Calculated properties

MACE-MPA-0 (machine-learned potential) gives Cd₂O₆SnTi (R3, #146) a V/N of 12.9 Å³/atom. PBE gives MnNi₆Pt (P4/mmm, #123) a V/N of 11.8 Å³/atom. PBEsol gives C15 Cr₂Nb ((001) in-plane biaxial strain of -1.2%) a V/N of 13.4 Å³/atom. When unstrained Cr2Nb (Fd-3m) is measured, the volume is 14.13 Å³/atom (diffraction). PBEsol predicts that NiPd3 (Pm-3m) has a V/N of 13.7 Å³/atom. PET-OMat-S (machine-learned potential) gives ordered W₀.₅Mo₀.₅C (Pmm2, #25) a V/N of 10.5 Å³/atom. PBEsol gives AgBr₂Cu (R3m, #160) a V/N of 25.1 Å³/atom. LDA predicts that 2H-CuGaO₂ (P6₃/mmc, #194) has a V/N of 10.6 Å³/atom. In experiments on CuGaO2 (R-3m), the volume is 11.32 Å³/atom (diffraction). PBEsol gives Ge₅SnTe₆ (Pm, #6) a V/N of 27.1 Å³/atom. PBE gives AsLi₂O₆Ta (R-3, #148) a V/N of 9.9 Å³/atom. MACE-MPA-0 (machine-learned potential) gives Ba₃O₉TaTi₂ (P4/mmm, #123) (uniaxial [110] strain of -1.5%) a V/N of 13.6 Å³/atom. PBE gives CuZnSn2O6 (R3) (at 16 GPa) a V/N of 10.8 Å³/atom. PET-OMat-S (machine-learned potential) predicts that Br₄Tl₂Zn (P2₁, #4) has a V/N of 36.6 Å³/atom. LDA predicts that ordered W₀.₅Mo₀.₅GeSi (Amm2, #38) has a V/N of 14.0 Å³/atom. LDA gives C₅Si₃Ti₂ (P3m1, #156) a V/N of 11.0 Å³/atom. r²SCAN gives ordered HgTe₀.₅S₀.₅ (Cm, #8) (remark: doubtful) a V/N of 30.6 Å³/atom. LDA predicts that Ag₇Li (Fm-3m, #225) (uniaxial [110] strain of +0.8%) has a V/N of 15.8 Å³/atom.